| Compound | Space group | System | Method | Volume [Å3/atom] | experiment |
|---|---|---|---|---|---|
| LaSc3Se6 | Imm2 | - | DFT-PBEsol | 24.9 | - |
| RhAl3 | P6_3/mmc | - | OFR2 | 15.1 | - |
| MnAu6Ag2 | C2/m | +2.4% biaxial strain parallel to (100) | DFT-PBEsol | 17.0 | - |
| Fe6CN2 | P-31m | at 15 GPa | SevenNet-0 (machine-learned potential) | 8.8 | - |
| TaAs2SbO10 | Fmm2 | P = 8 GPa | DFT (LDA) | 10.9 | - |
| ZrSnPtS6 | P3m1 | - | rev-vdW-DF2 | 21.2 | - |
| Cd2Ge3O8 | C2/m | -2.4% [100] uniaxial strain | DFT-r2SCAN | 11.3 | - |
| Sn3SeTe2 | P-3m1 | +1% [0001] uniaxial strain | PET-OMAD-S (machine-learned potential) | 29.4 | - |
| CaCuAl4Ge2 | R-3m | - | DFT-r2SCAN | 19.2 | - |
| L12 HfPt3 | Pm-3m | - | HSE12s | 16.0 | HfPt3 (P63/mmc): volume = 15.83 Å³/atom (diffraction) |
| CuCd2AlTe4 | I-42m | - | DFT (LDA) | 29.5 | - |
| Zr4TiO5 | C2/m | - | DFT-r2SCAN | 13.1 | - |